DFT results

| Formula | Space group | Case | lab value | Method | Remark | Result |
|---|---|---|---|---|---|---|
| tetragonal Lu2PdAg | P4/mmm, #123 | - | - | vdW-DF-cx | - | atomic volume 20.5 Å³/atom |
| Sc2HfInC | P4/mmm | +1% uniaxial strain along [110] | - | r²SCAN | - | a 4.541 Å; c 4.506 Å; mass density 7.065 g/cm3; mean nearest-neighbour (NN) spacing 2.448 Å; minimum distance from In to its nearest neighbors 3.191 Å; longest In–neighbour distance in the first coordination sphere 3.230 Å |
| tetragonal Li2CdSiSe4 | I-4, #82 | - | - | HSE06 | - | calculated energy band gap 3.44 eV |
| orthorhombic Ag7AuSn2Sb2 | Fmm2, #42 | - | - | PET-MAD-S 1.6 (machine-learned potential) | - | formation energy per atom 0.07 eV per atom |
| Hf3TaN4 | P-6m2 | - | - | HSE12s | - | calculated energy band gap 0.00 eV |
| trigonal AuGeSb | P3m1, #156 | in the unit cell of AuGeAs | - | PBEsol | - | softest optical mode frequency at q = 0 (negative if unstable) 135.7 1/cm |
| rock-salt TiC | Fm-3m | +1% uniaxial strain along [111] | unstrained TiC (Fm-3m): volume 10.13 Å³/atom (diffraction) | LDA | - | atomic volume 9.7 Å³/atom |
| monoclinic BaGeAs2O8 | C2/m, #12 | (001) plane strained biaxially by -2% | - | PBEsol | - | softest optical mode frequency at q = 0 (negative if unstable) 62.91 1/cm; ⟨ε∞⟩ 3.415; n∞ (orientational average) 1.848 |
| cubic Pd2InAl | Fm-3m, #225 | - | - | TPSS | - | near-Fermi-level density of states (DOS, window half-width ≈ 0.2 eV) 0.315 states/eV per atom; E − E(P4/mmm) 65.40 meV atom⁻¹ |
| monoclinic PdSnS4 | C2/m, #12 | - | - | PBEsol0 | - | calculated energy band gap 1.67 eV |
| tetragonal Nb2Pd | I4/mcm, #140 | (001) plane strained biaxially by -0.8% | - | optB86b-vdW | - | atomic volume 17.1 Å³/atom |
| SnSi7C8 | R3m | - | - | PET-OMat-S+D3(BJ) (machine-learned potential) | without LO-TO splitting | top zone-centre optical mode 929 1/cm |